Calculated properties

FeThI<sub>5</sub>Br (P1, no. 1) by r2SCAN+U => maximum atomic magnetic moment μ<sub>max</sub> 3.64 μ_B, net magnetization 0.00 T, energy of the lowest non-ferromagnetic order relative to the ferromagnetic state -1 meV per magnetic atom
CoMnIn2O6 (P21/c), transition: Curie by r2SCAN+U fit to orders => mean-field T<sub>C</sub> from exchange constants fitted to the energies of magnetic configurations 153 K, paramagnetic Curie temperature θ<sub>p</sub> by total-energy mapping of magnetic orders 152 K, magnon bandwidth from energy mapping 60 meV, spin-wave stiffness constant from a fit to the energies of magnetic configurations 55 meV Å²
Na<sub>2</sub>PdP (R3m, no. 160) by PBEsol, from the elastic constants => longitudinal elastic wave velocity of the polycrystalline aggregate 4.11 km/s, transverse elastic wave velocity v<sub>t</sub> of the polycrystalline material 2.39 km/s, Debye characteristic temperature from elastic data 278 K
Tl<sub>2</sub>HfF<sub>6</sub> (Fm-3m, no. 225) by r2SCAN+rVV10 => incompressibility 24 GPa
zinc-blende MnSe (F-43m, no. 216) by GGA-PBE => formation energy per atom -0.44 eV atom⁻¹; vs measured: MnSe (cubic, Fm-3m): formation enthalpy -155.6 kJ/mol (298 K)
Fe<sub>2</sub>CoB (Pnma, no. 62) by r²SCAN => net spin moment 1.57 μ_B/atom
RbNaO (P4/nmm, no. 129) by r²SCAN => volume per atom 17.8 Å3/atom
Mg<sub>5</sub>Fe<sub>2</sub>H<sub>12</sub> (Cm, no. 8) by r²SCAN => volume per atom 8.2 Å3/atom
Sr<sub>2</sub>La<sub>2</sub>N<sub>3</sub>Cl (R-3m, no. 166), no spin by HSE06 => computed E<sub>gap</sub> 1.59 eV
SbSeI (Pnma, no. 62) by HSE06 => computed smallest valence-to-conduction band separation at the same k-point 2.07 eV
Sr<sub>2</sub>CoO<sub>4</sub> (P2<sub>1</sub>, no. 4) by r2SCAN+U => density 4.52 g cm⁻³, energy relative to competing phases 57 meV per atom
LiClO4 (Cmcm) by r²SCAN => volume per atom 11.4 Å3/atom; vs measured: LiClO4 (Pnma): volume 11.91 Å³/atom (173 K, diffraction)